Computed values

According to HSE06, CoNaSe2 in P-3m1 has a computed smallest direct band-gap energy Eg,dir of 1.98 eV.
At the r2SCAN level, HfMoGe in P-62m shows a formation enthalpy of -0.5 eV atom⁻¹.
At the r2SCAN level, TlC2O2 in C2/m shows a net magnetic moment μ of 0.0 μB/atom.
At the HSE06 level, Sn4Ti3Ge2F24 in C2 shows a computed band gap Eg of 4.1 eV.
According to HSE06, IrSCl in Pmmn has a computed band gap Eg of 1.2 eV.
At the r2SCAN level, Na3Be2(N3)N2 in Aea2 shows a formation enthalpy of -0.4 eV atom⁻¹.
At the PBEsol level, Ti2MgC in P63/mmc shows a ratio of the largest to the smallest principal resistivity of 2.73, a phonon-limited resistivity along the most conductive direction at 300 K of 19.50 uOhm cm, a resistivity of a square wire of width 8 nm at 300 K of 29.2 uOhm cm, an electron momentum relaxation time at 300 K (Drude model) of 16.8 fs, a plasma frequency (PBEsol) of 3.43 eV and a Ziman resistivity ρe-ph at T = 77 K of 2.37 uOhm cm.
At the r2SCAN level, ScZr3Ni2 in Cmmm shows a formation enthalpy of -0.3 eV atom⁻¹.
According to r2SCAN+rVV10, Sn4TlBa in P6/mmm has a V/N of 30 A^3/atom.
At the r2SCAN level, AlMg in P4/mmm shows a net magnetic moment μ of 0.0 μB/atom.
At the r2SCAN level, SrAu in Fm-3m shows a V/N of 32 A^3/atom. Experiment gives SrAu (P21/m) a volume of 29.10 Å³/atom (diffraction).
At the perturbation theory for the dielectric response (r2SCAN) level, YCsTe2 in P63/mmc shows an optical dielectric constant entering the Fröhlich polaron model of 5.85.
According to r2SCAN, PbS in C2/m has an electron DOS mass of 0.76 m_e, a minimum directional electron effective mass of 0.30 m_e, a m*e along the heaviest axis of 0.46 m_e, an energy of the next band above the CBM at the same k-point, relative to the CBM of 0.26 eV, a DOS effective mass md* for holes of 0.73 m_e and a minimum eigenvalue of the hole effective-mass tensor of 0.25 m_e. When PbS (Fm-3m) is measured, the hole mass is 0.1 m_e. When PbS (halite, Fm-3m) is measured, the electron mass is 0.16 m_e (density-of-states).
According to r2SCAN, BiTlBa2 in Fm-3m has a formation enthalpy of -0.7 eV atom⁻¹.
According to r2SCAN, Cd2MgLa in Fm-3m has a mass per unit volume of 6.30 g/cm^3, a decomposition energy (negative if stable) of -31 meV/atom, an atomisation energy per atom of 2.32 eV atom⁻¹ and an electronic density of states at the Fermi level N(EF) of 0.40 per eV per atom.
At the r2SCAN level, Ir2SrBa3 in P-3m1 shows a mass per unit volume of 5.66 g/cm^3, a decomposition energy (negative if stable) of 156 meV/atom, an atomisation energy per atom of 3.81 eV atom⁻¹ and an electronic density of states at the Fermi level N(EF) of 0.67 per eV per atom.
According to HSE06+D3, SnGeI4 in P2/c has a computed band gap Eg of 2.2 eV.
According to r2SCAN+rVV10, K3B2H8Cl in P-3m1 has a net magnetic moment μ of 0.0 μB/atom.
According to r2SCAN, CuZr4P in P4/mcc has a formation enthalpy of -0.6 eV atom⁻¹.
According to r2SCAN, NbSrO3 in P4/mbm has a V/N of 13 A^3/atom. Experiment gives NbSrO3 (Pnma) a volume of 13.07 Å³/atom (diffraction).
At the r2SCAN level, AuCuS in Fd-3m shows a formation enthalpy of -0.1 eV atom⁻¹.
According to r2SCAN, Ga2Pt2Sr in P4/nmm has a mass per unit volume of 10.37 g/cm^3, a decomposition energy (negative if stable) of -27 meV/atom, an atomisation energy per atom of 4.70 eV atom⁻¹ and an electronic density of states at the Fermi level N(EF) of 0.51 per eV per atom.
According to r2SCAN, BaYCuTe3 in Cmcm has a me* of 0.52 m_e.
According to r2SCAN+rVV10, for the best-conducting or the mean polarisation, MgAc2Te7 in Cmmm has a lowest plasmon energy (best-conducting or mean polarization) of 2.36 eV.
According to r2SCAN, SnZnSr in P63/mmc has a V/N of 28 A^3/atom.
At the r2SCAN with spin-orbit coupling level, CuSe in P-6m2 shows a Fermi-surface-averaged spin splitting in r²SCAN of 15 meV.
According to r2SCAN, KLu2Zn3Ge3 in P-6m2 has a V/N of 22 A^3/atom.
At the r2SCAN level, antiperovskite SnFe3N shows a largest atom-resolved magnetic moment of 2.14 Bohr magnetons, a magnetization of 1.27 T, a magnitude of the spin polarisation P at the Fermi energy of 36 % and an energy of the lowest non-ferromagnetic order relative to the ferromagnetic state of 11 meV per magnetic atom.
At the r2SCAN level, LiGe in I41/amd shows a width of the hyperbolic energy window of 0.00 eV, a C* of 0.00, a CIELAB lightness of 81, a redness (a*) of 0.00, a b* component in CIE L*a*b* color space of 0.00 and a smallest eigenvalue of the plasma frequency tensor of 5.46 eV.
According to r2SCAN+rVV10, 1T-TaS2 has a formation enthalpy of -1.2 eV atom⁻¹. Experimentally, TaS2 (hexagonal) has a formation enthalpy of -354 kJ/mol, or -1.223 eV/atom (298 K).
At the r2SCAN with independent particles and HSE06's gap, where absorption reaches 1 per μm level, Mo2Hg2O7 in P-1 (remark: by direct transitions alone, 0.04 eV above the indirect gap) shows an optical absorption edge taken at α = 1 μm⁻¹ of 3.29 eV.
According to r2SCAN, Zn5Ba in Cmcm has a V/N of 20 A^3/atom.